Crystal & Space group & Case & Functional & Remark & Result & lab value \\
\hline
low cristobalite (SiO2) & - & - & LDA & - & static dielectric constant ε0 4 & static permittivity = 3.81 (cristobalite, ceramic, microwave frequency) \\
rhombohedral Al2AgNi & R3m, rhombohedral & - & LDA & doubtful & density of states within about 0.2 eV of the Fermi energy 0.447 states/eV per atom & - \\
rhombohedral ordered Mg0.5Zn0.5O & R-3m, rhombohedral & (0001) biaxial strain, ε = +1% & CHGNet 0.3.0 (machine-learned potential) & - & E(ε) − E(0) 1.783 meV atom⁻¹; half-trace of the in-plane stress tensor (compression negative) 2.798 GPa & - \\
LaCu & Pm-3m & - & LDA & - & mean atomic volume 22 Å³/atom & - \\
hexagonal Pb3Mg & P-6m2, hexagonal & - & PBE & - & mean atomic volume 30 Å³/atom & - \\
Cd2SeTe & R3m & -1% biaxial strain in the (0001) plane & PET-OMAD-S (machine-learned potential) & - & lowest zone-center optical phonon frequency (negative if imaginary) 27.10 cm^-1 & - \\
L10 FePd & - & - & r2SCAN+rVV10 & - & density of states within about 0.2 eV of the Fermi energy 0.621 states/eV per atom; avg. Fermi velocity vF 5.253 10⁵ m/s; spin polarization near the Fermi level -59.84 %; maximum local spin moment 3.235 μ_B & ordered moment = 3.01 μB (for Fe, extrapolated from room temperature to 0 K, by neutron diffraction) \\
tetragonal Ta2O5 & I4/mmm, tetragonal & - & PBE & - & a 5.292 Å; c 9.628 Å; crystal density 5.443 g/cm3; mean NN distance 1.922 Å & Ta2O5 (phase not stated): density = 8.2 g/cm³ (given as specific gravity) \\
orthorhombic SiS2 & Ibam & -2.25% uniaxial strain along [010] & HSE06 & - & theoretical VBM–CBM gap 3.7 eV & - \\
monoclinic TaZrGe2Si2 & C2, monoclinic & - & vdW-DF-cx & - & E_f -0.5 eV per atom & - \\
rhombohedral ordered AlP0.5As0.5 & R3m, rhombohedral & - & PET-OMat-S (machine-learned potential) & - & single-crystal elastic constant C44 37.67 GPa; Poisson's ratio (Voigt–Reuss–Hill average) 0.257; Vickers hardness (empirical model) 6.472 GPa; longitudinal wave velocity of the polycrystalline aggregate 6.617 km/s; isotropic aggregate VS 3.784 km/s; elastic-constant Debye temperature TD 445.6 K & - \\
CdNi2Br6 & - & sheet & PBEsol & - & maximum local spin moment 1.340 μ_B & - \\